{"formula": "tetragonal BaAgPO4", "sg": "I-4", "xc": "HSE06", "volume [Å³ per atom]": 19.2}
{"formula": "cubic Mo3W5", "sg": "Im-3m", "xc": "MACE-MPA-0 (machine-learned potential)", "volume [Å³ per atom]": 15.9}
{"formula": "foordite SnNb2O6", "case": "under biaxial strain of +4.5% in the (001) plane", "xc": "PBEsol", "volume [Å³ per atom]": 13.6, "lab value": "unstrained SnNb2O6 (C2/c): volume 12.87 Å³/atom (diffraction)"}
{"formula": "monoclinic YBiCu2Te4", "sg": "P2/m", "xc": "N12", "volume [Å³ per atom]": 27.5}
{"formula": "tetragonal Pb6CdTe7", "sg": "I4/mmm", "xc": "GFN1-xTB (tight binding)", "volume [Å³ per atom]": 30.1}
{"formula": "tetragonal Sn5Si3", "sg": "P-4m2", "xc": "GFN1-xTB (tight binding)", "volume [Å³ per atom]": 28.8}
{"formula": "trigonal Ga6NP4As", "sg": "P3m1", "case": "P = 10 GPa", "xc": "PBEsol", "volume [Å³ per atom]": 17.3}
{"formula": "tetragonal TaTiPt2", "sg": "P4/mmm", "xc": "LDA", "volume [Å³ per atom]": 15.7}